tetragonal Mg2TiO4: theory against experiment

Lattice constant c. Calculations give 8.303 Å with LDA, 8.389 Å with HSE06 and 8.392 Å with r²SCAN. Measurements give 8.412 Å (tetragonal), 8.414 Å (tetragonal qandilite, low-temperature form synthesized at 773 K) and 8.416 Å (powder XRD).

Density. Calculations give 3.57 g/cm³ with HSE06, 3.55 g/cm³ with r²SCAN, 3.663 g/cm³ with LDA, 3.54 g/cm³ with r2SCAN+U, 3.55 g/cm³ with PBEsol, 3.57 g/cm³ with PBE0, 3.58 g/cm³ with r2SCANh and 3.58 g/cm³ with r2SCAN+rVV10. In the lab it is 3.52 g/cm³ (tetragonal).

Lattice constant a. Calculations give 5.92 Å with LDA, 5.969 Å with HSE06 and 5.974 Å with r²SCAN. Experiment gives 5.974 Å (tetragonal qandilite, low-temperature form synthesized at 773 K) and 5.977 Å (powder XRD).